We ran PBEsol+DMFT on triclinic CuZn2P2O8 in P-1 and found that its largest lasting magnetic moment of any d shell in the paramagnetic regime is 0.872 Bohr magnetons and its max. d-shell μ_inst is 0.942 Bohr magnetons.
We ran DFT (r2SCAN) on NiCu7 in I4/mmm and found that its bulk modulus K is 171 GPa.
When tetragonal NbCo2Cu in I4/mmm (on the lattice of MoCo2Cu) is calculated with HSE12s, the magnetic moment is 0.9 μB/atom.
We ran HISS on tetragonal Al3Mo2Cu in P4/mmm (on the lattice of Ti3Mo2Cu) and found that its calculated bandgap is 0.0 eV.
We ran DFT-PBEsol on tetragonal Fe2Ni9Pb in P4/mmm and found that its magnetic moment is 0.8 μB/atom.
When orthorhombic AlW3 in Immm is calculated with DFT-PBEsol, the average volume per atom is 15 Å3/atom.
When tetragonal Nb2MoRu4Ag in P4/mmm is calculated with optB88-vdW, the mean density of states in a window of roughly ±0.2 eV centred on EF is 0.850 states/eV per atom.
We ran hybrid DFT (HSE06) on tetragonal V2RuNi3 in P4/mmm and found that its lowest optical phonon frequency at Γ (imaginary shown as negative) is 97.04 cm-1.
We ran PET-OMAD-S (machine-learned potential) on Sc4GeSe3 in Cmmm and found that its energy per atom referenced to the I4/mmm atomic arrangement is -0.924 meV atom⁻¹.
When V2Ti2O7 in Fd-3m is calculated with hybrid DFT (HSE06), the calculated bandgap is 2.7 eV.
When tetragonal FePt4Ni4 in I4/mmm (-0.8% uniaxial strain along [100]) is calculated with DFT-PBEsol, the c-axis lattice parameter is 3.742 Å, the theoretical density is 15.64 g/cm³, the mean distance to the closest neighbouring atom is 2.498 Å, the shortest bond length from Ni to its first coordination sphere is 2.501 Å, the longest center-to-vertex distance in the Ni coordination polyhedron is 2.711 Å and the ⟨ε⊥⟩ is 0.246 %.
When tetragonal LaCuGa3 in I4mm (+1% uniaxial strain along [110]) is calculated with DFT (r2SCAN), the ⟨ε⊥⟩ is -0.242 %.
We ran hybrid DFT (HSE06) on monoclinic ordered GaP0.6As0.4 in C2 and found that its calculated bandgap is 2.2 eV. Measurements on GaP0.6As0.4 (alloy, F-43m) find a band gap of 2.1 eV (300 K).
When TiGeSe in P4/nmm (-0.5% uniaxial strain along [100]) is calculated with BEEF-vdW, the strain energy Es is 0.242 meV atom⁻¹ and the uniaxial stress σ (positive in tension) is -0.823 GPa.
We ran DFT (r2SCAN) on KAlSTe in I212121 (remark: doubtful) and found that its harmonic mean of the directional hole effective masses is 0.748 m_0.
When tetragonal CaCo2As2 in I4/mmm is calculated with DFT (r2SCAN), the average volume per atom is 16 Å3/atom.
When tetragonal Au7Li in I4/mmm is calculated with BEEF-vdW, the mean density of states in a window of roughly ±0.2 eV centred on EF is 0.282 states/eV per atom.
When orthorhombic Pb2Sn4CdHgTe8 in Fmmm is calculated with DFT (r2SCAN), the lattice constant a is 8.951 Å, the b lattice parameter is 12.76 Å, the c-axis lattice parameter is 17.88 Å, the theoretical density is 7.232 g/cm³ and the mean distance to the closest neighbouring atom is 3.114 Å.
When trigonal Li2TiI6 in P-31m is calculated with DFT (LDA) (remark: doubtful: it includes the strain energy of another functional's geometry), the formation energy is -1.3 eV/atom.
We ran DFT-PBEsol on tetragonal UNi2B2C in I4/mmm (+0.75% uniaxial strain along [110]) and found that its ⟨ε⊥⟩ is -0.184 %.
When hexagonal strontium nickelate in P63mc is calculated with MS2 (remark: doubtful: it includes the strain energy of another functional's geometry), the formation energy is -2.0 eV/atom.
When Sb2O3 in P63mc (at 4 GPa) is calculated with MS-B86bl, the harmonic mean of the directional hole effective masses is 0.842 m_0.
When tetragonal CaZr4N5 in I4/m is calculated with DFT (r2SCAN), the formation energy is -1.9 eV/atom.
When trigonal InAl2N2Sb in P3m1 is calculated with MS-B86bl, the mean density of states in a window of roughly ±0.2 eV centred on EF is 0.212 states/eV per atom.